Calculated properties

LuBiSc₂O₆ (R32, #155) was studied in MACE-MPA-0 (machine-learned potential) (remark: without LO-TO splitting), where its highest zone-center phonon frequency equals 651 cm-1. Within DFT-PBEsol, Cu₃TaAs₂I₂ (Cmm2, #35) is found to have a lattice constant a of 8.070 Å, a lattice constant b of 8.157 Å, a lattice constant c of 5.800 Å, a density of 6.744 g/cm³, a mean distance to the nearest neighbour of 2.449 Å and a shortest distance from Cu to its first shell of neighbours of 2.376 Å. Within WC, A15 Mo3Ga (Pm-3n) is found to have a density of states within about 0.2 eV of the Fermi level of 0.447 states/eV per atom. In experiments on unstrained MgO (Fm-3m), the band gap is 7.8 eV. MgO (Fm-3m) (-2.4% uniaxial strain along [111]) was studied in PBE0@PBE, where its calculated band gap equals 7.60 eV. Within DFT (LDA), TaPt2Te6 (C2/m) is found to have a density of states within about 0.2 eV of the Fermi level of 0.511 states/eV per atom. Fe₄CoPt₂Ni (Cm, #8) was studied in DFT-r2SCAN, where its net magnetic moment equals 1.85 μB/atom. Within DFT-PBE, hcp Ag (P6₃/mmc, #194) ((0001) biaxial strain, ε = -1.5%) is found to have a density of states within about 0.2 eV of the Fermi level of 0.287 states/eV per atom and a mean Fermi velocity of 13.13 10⁵ m/s. Within DFT-r2SCAN, MoRu9 (P-6m2) (-0.5% biaxial strain in the (0001) plane) is found to have a density of states within about 0.2 eV of the Fermi level of 0.820 states/eV per atom, an energy relative to the unstrained cell of 1.507 meV/atom and a mean in-plane stress, positive in tension of -3.465 GPa. Within DFT (LDA), Ca2P (R-3m) is found to have a resistivity times mean free path, ρλ (in the basal plane) of 29.27 10⁻¹⁶ Ω m² and a resistivity times mean free path, ρλ (along c) of 42.24 10⁻¹⁶ Ω m². Experimentally, unstrained Fe3C (cementite, Pnma) has a saturation moment per atom of 1.2 μB (291 K, average per Fe atom at 18 C). cementite (Fe3C) (Pnma) (+2% uniaxial strain along [001], other dimensions held) was studied in DFT-PBE, where its net magnetic moment equals 1.44 μB/atom. Within PBE+D3(BJ), As₄S₃Te₃ (Immm, #71) (at 2 GPa) is found to have a volume of 21.8 Å³/atom. NaTiO₂ (R-3m, #166) was studied in PW91, where its density of states within about 0.2 eV of the Fermi level equals 0.607 states/eV per atom, its mean Fermi velocity equals 1.947 10⁵ m/s, its spin polarisation near the Fermi level equals 57.76 % and its largest spin moment on one atom equals 0.427 μB. Within DFT-PBE, SnSiO₄ (Cc, #9) (-1.5% [100] uniaxial strain) is found to have a volume of 21.5 Å³/atom. Within PET-MAD-S 1.6 (machine-learned potential), Sc₂YN₃ (I4/mmm, #139) (remark: without LO-TO splitting) is found to have a highest zone-center phonon frequency of 585 cm-1. WMoTe₄ (P2₁/m, #11) was studied in PBE+D3(BJ), where its lattice constant a equals 6.302 Å, its lattice constant b equals 3.481 Å, its lattice constant c equals 13.40 Å, its density equals 8.948 g/cm³, its mean distance to the nearest neighbour equals 2.738 Å and its β of the conventional cell equals 93.96 °. In₂Ga₂P₃As (Pmm2, #25) was studied in DFT-PBEsol, where its volume equals 23.3 Å³/atom. In experiments on Co (Fm-3m), the volume is 11.13 Å³/atom (291 K, diffraction). Co (Fm-3m) was studied in DFT-PBE, where its volume equals 10.9 Å³/atom. Within HSEsol, CuGaCr₂Se₆ (R3, #146) (uniaxial [0001] strain of +1%, laterally clamped) is found to have a net magnetic moment of 0.45 μB/atom. RbNaF₂ (R-3m, #166) (fixed CsNaF₂ cell) was studied in HSE06@PBE, where its calculated band gap equals 7.22 eV. Sr₃P₄ (Fdd2, #43) was studied in DFT-PBEsol, where its calculated smallest direct gap equals 1.000 eV. Within rigid-ion Morse (force field), SrTiGeO₅ (P2₁/c, #14) ((001) biaxial strain, ε = -1.2%) (remark: doubtful) is found to have an energy relative to the unstrained cell of 2.643 meV/atom and a mean in-plane stress, positive in tension of -2.725 GPa. LaBiAl2O6 (P4/mmm) was studied in DFT (LDA), where its shear modulus (Hill average) equals 140.1 GPa, its Young's modulus (Hill average) equals 346.9 GPa, its elastic constant C11 equals 373.4 GPa, its elastic constant C12 equals 144.3 GPa and its elastic constant C13 equals 142.5 GPa. Within DFT-PBEsol, Cs₂KScI₆ (Fm-3m, #225) (remark: doubtful) is found to have a hole mass (harmonic mean over directions) of 1.106 m_e. CdMg₅O₆ (Cm, #8) was studied in DFT-PBE, where its formation energy equals -2.46 eV/atom. nitratine (NaNO₃) (at 1.5 GPa) was studied in DFT-PBE, where its change in volume equals -5.122 %. Within DFT-PBEsol, CuInTe2 (R3m) (+1.6% biaxial strain in the (0001) plane, other dimensions held) is found to have a density of states within about 0.2 eV of the Fermi level of 0.137 states/eV per atom, an energy relative to the unstrained cell of 4.787 meV/atom, a mean in-plane stress, positive in tension of 1.732 GPa and a mean Fermi velocity of 3.906 10⁵ m/s. 2H-WSe₂ (uniaxial [0001] strain of -3.6%, laterally clamped) was studied in optB88-vdW, where its lowest optical phonon at the zone centre (negative if imaginary) equals 29.29 cm⁻¹. Nb₂S₃Se (P3m1, #156) was studied in DFT-r2SCAN (remark: doubtful: it includes the strain energy of another functional's geometry), where its formation energy equals -1.11 eV/atom. Y2TaNbO8 (P2) was studied in DFT-r2SCAN, where its volume equals 12.3 Å³/atom. Zr₃HfO₈ (P-4m2, #115) (+3% (110) biaxial strain, out-of-plane dimension fixed) was studied in DFT-PBEsol, where its energy relative to the unstrained cell equals 25.80 meV/atom and its mean in-plane stress, positive in tension equals 11.63 GPa. AlB₃N₃As (Imm2, #44) (fixed AlB₃N₃P cell) was studied in rev-vdW-DF2, where its hole mass (harmonic mean over directions) equals 0.517 m_e. Within HSE06@PBE, HfZrO₄ (P2₁, #4) is found to have a calculated smallest direct gap of 5.702 eV.